Q: What does PBEsol give for TiO₂ (titanium dioxide) in #62 (remark: doubtful)?
A: The hole conductivity effective mass (directional harmonic mean) is 2.432 m₀.
In the lab, TiO2 (anatase, I41/amd) shows a hole mass of 0.8 m_e.

Task: estimate the rev-vdW-DF2 result for PtMnSTe in #160.
Answer: cell volume per atom 22 Å3/atom

Q: What does MACE-MPA-0 (machine-learned potential) give for PtPdSi2 in Pmn21?
A: The formation energy is -0.6 eV atom⁻¹.

Q: What does PBEsol give for Hf2Ni in I4/mcm?
A: The electronic density of states near the Fermi level (within about 0.2 eV) is 0.947 states/eV per atom.

Task: estimate the PBEsol result for HfTaO4 in R-3m (-1% uniaxial strain along [0001]).
Answer: calculated band gap 0.0 eV

Task: estimate the PBE result for ScGaN₂ in #166 (remark: without LO-TO splitting).
Answer: highest phonon wavenumber at q = 0 (without LO–TO splitting) 620 cm^-1

Task: estimate the r2SCAN result for CaCoGeO₄ in #62.
Answer: net spin moment 0.4 μ_B/atom

Task: estimate the PBEsol+D3(BJ) result for GaAl₂BN₄ in #187.
Answer: electron effective mass 0.28 m₀

Q: What does PBE give for HfTi₂ in #12 (+2.4% [001] uniaxial strain, lateral dimensions fixed)?
A: The nearest-neighbor distance averaged over all atoms is 2.935 Å, the minimum first-shell distance around Hf is 2.957 Å and the longest center-to-vertex distance in the Hf coordination polyhedron is 3.153 Å.

Q: What does HSE06@PBE give for delta-gallium oxide?
A: The calculated min. direct gap is 3.881 eV.
Experimentally, Ga2O3 (β, C2/m) has a smallest direct gap of 4.9 eV (ARPES).

Task: estimate the PET-OMat-S+D3(BJ) (machine-learned potential) result for tetragonal bismuth oxychloride (at 4 gigapascals).
Answer: cell volume per atom 18 Å3/atom
When BiOCl (P4/nmm) at ambient pressure is measured, the volume is 18.59 Å³/atom (diffraction).

Task: estimate the PBE+rVV10L result for Co₄GeSi₃ in #146 (at 2.5 gigapascals).
Answer: calculated band gap 0.0 eV